1. Si5Ge6C (space group P3m1), -1.5% uniaxial strain along [0001]: r²SCAN a-axis length 3.839 Å, lattice constant c 18.50 Å, theoretical density 4.136 g/cm3, mean distance to the closest neighbouring atom 2.284 Å, shortest bond length from C to its first coordination sphere 1.993 Å, d_max from C to its first coordination shell 1.993 Å
2. CrWO3 (space group R-3c): r²SCAN a-axis length 5.250 Å, lattice constant c 14.17 Å, theoretical density 8.361 g/cm3, mean distance to the closest neighbouring atom 2.013 Å
3. WCl3Br (space group C2/m), pressure: 1.5 GPa: r2SCAN+D3(BJ) a-axis length 11.69 Å, lattice parameter b 6.559 Å, lattice constant c 7.897 Å, theoretical density 5.365 g/cm3, mean distance to the closest neighbouring atom 2.374 Å, shortest bond length from Br to its first coordination sphere 2.639 Å
4. W-Pt-Co compound WPt2Co (space group Cmcm), pressure: 4 GPa: GGA-PBEsol a-axis length 5.314 Å, lattice parameter b 9.425 Å, lattice constant c 4.368 Å, theoretical density 19.22 g/cm3, mean distance to the closest neighbouring atom 2.621 Å, shortest bond length from W to its first coordination sphere 2.621 Å
5. PdGeS2Se (space group C2/m), (010)-plane biaxial strain: +0.75%: r2SCAN+rVV10 a-axis length 14.43 Å, lattice parameter b 3.497 Å, lattice constant c 9.433 Å, theoretical density 4.714 g/cm3, mean distance to the closest neighbouring atom 2.286 Å, shortest bond length from Se to its first coordination sphere 2.381 Å
6. copper indium telluride CuInTe2 (space group I-42d), -2.25% axial strain in the [001] direction: HSE a-axis length 6.299 Å, lattice constant c 12.25 Å, theoretical density 5.925 g/cm3, mean distance to the closest neighbouring atom 2.656 Å, shortest bond length from In to its first coordination sphere 2.808 Å, d_max from In to its first coordination shell 2.808 Å; vs measured: unstrained CuInTe2 (chalcopyrite, I-42d): density 6.02 g/cm³; unstrained CuInTe2 (tetragonal, I-42d): a = 6.179, c = 12.36 Å
7. Ge6SiC (space group P3m1): r²SCAN a-axis length 3.814 Å, lattice constant c 12.55 Å, theoretical density 4.999 g/cm3, mean distance to the closest neighbouring atom 2.265 Å, shortest bond length from C to its first coordination sphere 1.986 Å, d_max from C to its first coordination shell 1.986 Å
8. Nb-W-Ru-Ni compound NbWRuNi5 (space group Pmm2): r²SCAN a-axis length 3.634 Å, lattice parameter b 3.751 Å, lattice constant c 7.237 Å, theoretical density 11.30 g/cm3, mean distance to the closest neighbouring atom 2.542 Å, shortest bond length from Ni to its first coordination sphere 2.498 Å
9. O3-LiCrO2, +0.8% axial strain in the [0001] direction: GGA-PBEsol (remark: not the ground state) a-axis length 2.910 Å, lattice constant c 14.29 Å, theoretical density 4.322 g/cm3, mean distance to the closest neighbouring atom 2.026 Å, shortest bond length from Li to its first coordination sphere 2.135 Å, d_max from Li to its first coordination shell 2.135 Å; vs measured: unstrained LiCrO2 (R-3m): a = 2.898, c = 14.423 Å
10. Mn-Sn compound Mn2Sn (space group P-62m), FM ordering: GGA-PBEsol a-axis length 7.327 Å, lattice constant c 3.064 Å, theoretical density 7.994 g/cm3, mean distance to the closest neighbouring atom 2.654 Å
11. Hf6NiGa2 (space group P-62m), -1% uniaxial strain along [0001]: r²SCAN a-axis length 7.716 Å, lattice constant c 3.311 Å, theoretical density 12.34 g/cm3, mean distance to the closest neighbouring atom 2.736 Å, shortest bond length from Hf to its first coordination sphere 2.559 Å, d_max from Hf to its first coordination shell 3.311 Å
12. Ag2FeGeSe4 (space group Pmn21): GGA-PBEsol (remark: not the ground state) a-axis length 7.866 Å, lattice parameter b 7.176 Å, lattice constant c 6.742 Å, theoretical density 5.760 g/cm3, mean distance to the closest neighbouring atom 2.425 Å
13. MgZr4N5 (space group Immm): r²SCAN a-axis length 3.228 Å, lattice parameter b 4.534 Å, lattice constant c 16.09 Å, theoretical density 6.476 g/cm3, mean distance to the closest neighbouring atom 2.264 Å, shortest bond length from Mg to its first coordination sphere 2.267 Å
14. Mn-Co-Zn compound MnCoZn2 (space group I4/mmm), pressure: 3 GPa: GGA-PBEsol a-axis length 3.616 Å, lattice constant c 7.343 Å, theoretical density 8.460 g/cm3, mean distance to the closest neighbouring atom 2.557 Å, shortest bond length from Mn to its first coordination sphere 2.557 Å, d_max from Mn to its first coordination shell 2.577 Å
15. Fe-Ni compound Fe2Ni (space group P-3m1): GGA-PBEsol a-axis length 3.968 Å, lattice constant c 4.867 Å, theoretical density 8.528 g/cm3, mean distance to the closest neighbouring atom 2.419 Å
16. Ag-Ni-In compound Ag12NiIn3 (space group P4/mmm), -1.2% axial strain in the [001] direction: r²SCAN a-axis length 4.199 Å, lattice constant c 16.00 Å, theoretical density 9.989 g/cm3, mean distance to the closest neighbouring atom 2.870 Å, shortest bond length from Ni to its first coordination sphere 2.759 Å, d_max from Ni to its first coordination shell 2.969 Å
17. W-Co compound W5Co (space group Cmmm): GGA-PBEsol a-axis length 4.351 Å, lattice parameter b 13.01 Å, lattice constant c 3.162 Å, theoretical density 18.14 g/cm3, mean distance to the closest neighbouring atom 2.654 Å
18. HfSiO4 (space group I41/amd), +0.75% axial strain in the [110] direction: r²SCAN a-axis length 6.566 Å, lattice constant c 5.960 Å, theoretical density 6.995 g/cm3, mean distance to the closest neighbouring atom 1.705 Å, shortest bond length from Hf to its first coordination sphere 2.109 Å, d_max from Hf to its first coordination shell 2.257 Å; vs measured: unstrained HfSiO4 (hafnon (zircon type), I41/amd): density 6.97 g/cm³; unstrained HfSiO4 (hafnon, I41/amd): a = 6.573, c = 5.964 Å
19. B1 TaC, (111)-plane biaxial strain: -1.2%: r²SCAN a-axis length 4.439 Å, theoretical density 14.66 g/cm3, mean distance to the closest neighbouring atom 2.219 Å, shortest bond length from Ta to its first coordination sphere 2.219 Å, d_max from Ta to its first coordination shell 2.219 Å, (111) out-of-plane strain 0.820 %; vs measured: unstrained TaC (NaCl type, Fm-3m): density 14.5 g/cm³ (X-ray density); unstrained TaC (cubic, Fm-3m): a = 4.469 Å (reaction layer in SiC/Ta/SiC diffusion-bonded joint, X-ray diffraction)
20. In3GaAs2Sb2 (space group Amm2), (010)-plane biaxial strain: -2%: r²SCAN a-axis length 4.307 Å, lattice parameter b 8.958 Å, lattice constant c 12.23 Å, theoretical density 5.685 g/cm3, mean distance to the closest neighbouring atom 2.609 Å, shortest bond length from In to its first coordination sphere 2.613 Å
21. Mg2ZnBN3 (space group P63/mmc): HSE a-axis length 3.453 Å, lattice constant c 16.46 Å, theoretical density 3.259 g/cm3, mean distance to the closest neighbouring atom 1.739 Å, shortest bond length from Mg to its first coordination sphere 2.092 Å, d_max from Mg to its first coordination shell 2.109 Å
22. C34H28N4 (space group C2/m): r2SCAN+D3(BJ) a-axis length 19.11 Å, lattice constant c 12.62 Å, theoretical density 1.282 g/cm3, mean distance to the closest neighbouring atom 1.165 Å, β (conventional cell) 127.4 degrees, shortest bond length from N to its first coordination sphere 1.154 Å; vs measured: c = 12.88 Å (single crystal, 296 K, single-crystal X-ray diffraction, on the paper's own axes)
23. Co-Pt-Cu compound Co2Pt2Cu3 (space group I4mm): r²SCAN a-axis length 2.679 Å, lattice constant c 24.59 Å, theoretical density 13.14 g/cm3, mean distance to the closest neighbouring atom 2.558 Å
24. InAl5PSb5 (space group P3m1): r²SCAN a-axis length 4.331 Å, lattice constant c 21.29 Å, theoretical density 4.271 g/cm3, mean distance to the closest neighbouring atom 2.613 Å